r2SCAN run on VW4C5 (vanadium tungsten carbide) (space group R-3m) finished: heat of formation = -0.18 eV/atom
r2SCAN run on RbBaFe4P4 (rubidium barium iron phosphide) (space group P4/mmm) finished: site magnetic moment (max.) = 2.53 μB, magnetic polarization J = 0.00 T, absolute DOS spin polarization at EF = 0.0 %, energy change from FM to the most stable non-FM ordering = -172 meV per magnetic atom
r²SCAN+rVV10 run on Sn2InGeTe (space group P-3m1) finished: heat of formation = -0.15 eV/atom
r2SCAN run on CuBa2O2I2 (space group I4/mmm) finished: volume per atom = 26.4 Å³ per atom
r2SCAN run on monoclinic ReK2Cl6 finished: volume per atom = 27.1 Å³ per atom [lab value: ReK2Cl6 (Fm-3m): volume 26.64 Å³/atom (diffraction)]
r2SCAN run on Na2HfO3 (sodium hafnium oxide) (space group C2/m) finished: heat of formation = -2.85 eV/atom
PBE force theorem run on Ba2CrOsO6 (barium chromium osmium oxide) (space group P63mc), transition: Curie finished: θCW (magnetic force theorem) = -757 K
r2SCAN run on RbNa2BO3 (space group Pmmn), gap: G0W0, wavelength: 589, thickness: 500 finished: calculated Kane energy EP of the lowest direct interband transition = 0.00 eV